Simulation summary

Mg3Cd2BeZn2S8 (space group Cmm2); GGA-PBE; hole mass (harmonic mean over directions): 0.596 m_e
ZnTe (space group F-43m); bond-order (force field); volume: 27.4 Å³/atom; vs experimental value: volume = 28.08 Å³/atom (diffraction)
PdAuSn2 (space group P-3m1), (11-20) surface, 6.4 Å film; GGA-PBE; density of states within about 0.2 eV of the Fermi level: 0.512 states/eV per atom
CrMoCN (space group P-6m2), (11-20) facet, 4.2 Å thick film; GGA-PBE (remark: doubtful); theoretical band gap: 0.00 eV
ZrBr2Cl2 (space group P2); PBE+D3(BJ); density: 3.570 g/cm³; mean distance to the nearest neighbour: 2.471 Å; lattice constant a: 6.340 Å; lattice constant b: 7.640 Å; lattice constant c: 6.435 Å; β of the conventional cell: 106.1 °
TaNbC<sub>2</sub> (space group R-3m), (11-20) facet, 6.3 Å thick film; GGA-PBEsol; mean distance to the nearest neighbour: 2.120 Å; distance between the film's outermost nuclei: 4.708 Å; shortest distance between two atoms: 2.062 Å
AgSn2 (space group Fm-3m), Al substituting for Sn, 1 in 16; rev-vdW-DF2 (remark: doubtful: it includes the strain energy of another functional's geometry); substitution energy: 0.18 eV
ScIn<sub>2</sub>GaN<sub>4</sub> (space group P3m1), neutral Ga antisite on the Sc site, 32-atom cell, chemical potentials of the pure elements; GGA-PBEsol; defect formation energy: 2.53 eV
WMoB<sub>2</sub> (space group I-4m2), (100) facet, 6.2 Å thick film; GGA-PBEsol; surface energy: 4.01 J/m2
Li<sub>2</sub>ZnGe (space group F-43m), (110) facet, 6.5 Å thick film; GGA-PBEsol; work function: 3.96 eV
Mo<sub>2</sub>SeTe<sub>3</sub> (space group P3m1), Bi-for-Se substitution, 1/4 substitution; PBE+D3(BJ); substitution energy: 1.77 eV
NaAgCl<sub>2</sub> (space group P4/mmm), (110) facet, 5.5 Å thick film; GGA-PBEsol; electron affinity: 3.66 eV
GeSi<sub>3</sub> (space group P3m1), neutral vacant Si site (site 6 of 12), 48-atom host supercell; HSE06 (remark: doubtful: the moment doesn't fit the electron count, so bands are partly filled on this k-mesh); theoretical gap between filled and empty levels: 0.000 eV; net spin moment of the cell: 0.507 μB; largest spin moment on one atom: 0.107 μB
Ge2SSe (space group Pmn21); LDA; theoretical widest gap near the Fermi level: 0.516 eV; theoretical gap between filled and empty levels: 0.516 eV; vs experimental value: Ge2SSe (alloy, Pnma): band gap = 1.28 eV (optical absorption)
TaNbAsP (space group Imm2), (010) facet, 6.8 Å thick film; GGA-PBEsol (remark: doubtful: it includes the strain energy of another functional's geometry); surface energy: 2.67 J/m2
wurtzite ZnS (space group P6<sub>3</sub>mc); WC; theoretical band gap: 1.91 eV; vs experimental value: band gap = 3.91 eV (2H, 2 K, gap at Gamma)